DFT results

crystal	space group	measured	method	remark	result
monolayer PtSe₂ in contact with NiSi₂(110)	-	-	r2SCAN+rVV10 with HSE06 band edges	this method failed a lab check: a barrier's change between two contacts, against spectra	electron barrier 0.792 eV; hole barrier 0.949 eV
cubic HfO2	Fm-3m	HfO2 (P21/c): shear modulus = 109.2 GPa (powder, sonic resonance at room temperature); HfO2 (monoclinic, P21/c): Young's modulus = 240 GPa (298 K)	r²SCAN	-	shear modulus 123 GPa; Young's modulus 321 GPa
Fm-3m KF(100) on Fm-3m PbSe(100)	-	-	r2SCAN+rVV10 with HSE06 band edges	-	valence offset (film less substrate) -4.51 eV; conduction offset (film less substrate) 3.58 eV
KCl(110)/AgAlTe₂(110) stack, coincidence cell 2	-	-	r2SCAN+rVV10	-	work of separation 0.485 J/m²; shortest distance across 2.31 Å; interface dipole -1.94 eV